First-principles data

We ran r²SCAN on a Si substitutional on Zn (Si_Zn) (12-fold site) in Zr3Zn3N (Fd-3m) (1/12 substitution) and found that its a is 12.07 Å, its ⟨d⟩ from the doped site to its 12 NNs is 2.841 Å and its relative change in mean atomic volume is -0.214 %.
When ZrTiAg (Cm) is calculated with PBEsol, the calculated energy band gap is 0.00 eV.
We ran PBEsol on neutral interstitial Sb (Sb_i) in Ti6CSb2 (P-62m) (27-atom supercell) and found that its mean density of states in a window of roughly ±0.4 eV centred on EF is 0.744 states/eV per atom.
When a Si substitutional on Ga (Si_Ga) (next to 1 In, 1 S and 2 Se) in a sheet of InGa3Se3S (1/12 substitution) is calculated with MACE-MPA-0 (machine-learned potential), the substitutional energy is 0.75 eV.
We ran HISS on the (10-10) surface of YNi4Ga2Al (R-3m) (5.8 Å film) and found that its calculated energy band gap is 0.00 eV.
When a neutral Pt vacancy defect (Vac_Pt) (site 1 of 4) in YPt9Ga2 (P4/mmm) (24-atom supercell) is calculated with r2SCAN+SOC, the mean density of states in a window of roughly ±0.4 eV centred on EF is 0.553 states/eV per atom.
When the (010) face of Zr2CoGe (P2_1/m) (11.2 Å slab) is calculated with r²SCAN, the surface energy is 1.88 J/m2.
When the (001) face of PbAl2TiO6 (C2/c) (11.1 Å slab) is calculated with r²SCAN, the EA is 3.42 eV.
We ran MS-B86bl on Sr3CaAl8 (Cm) and found that its mean density of states in a window of roughly ±0.4 eV centred on EF is 0.478 states/eV per atom.
We ran r2SCAN+rVV10 on Mg2Ni3B (R-3m) and found that its mean density of states in a window of roughly ±0.4 eV centred on EF is 0.445 states/eV per atom.
We ran rMS-RPBEl on a Hg substitutional on Zn (Hg_Zn) in wurtzite-kesterite Ag2ZnSiS4 (1/4 substitution) and found that its calculated width of the largest electronic gap close to EF is 1.826 eV and its calculated HOMO-LUMO energy gap ΔEHL is 1.826 eV. In the lab, undoped Ag2ZnSiS4 (Pc) shows an optical gap of 3.28 eV (at an unstated temperature, by diffuse reflectance spectroscopy).
When K3Ag5F8 (Amm2) is calculated with r²SCAN, the electron band mass is 0.47 m0.
We ran LAK on CaF2-type platinum dialuminide and found that its mean density of states in a window of roughly ±0.4 eV centred on EF is 0.378 states/eV per atom.
We ran OFR2 on a (100) film of CaAuGa (about 8 Å thick (on the ordered crystal's own axes), with Y for the outermost Ca) and found that its workfunction is 3.18 eV.
We ran r²SCAN on the (001) face of RhSn4 (I4_1/acd) (17.4 Å slab) and found that its surface energy is 0.55 J/m2.
We ran rev-vdW-DF2 on PdGeS2Se (C2/m) and found that its formation energy from the elements is -0.38 eV/atom.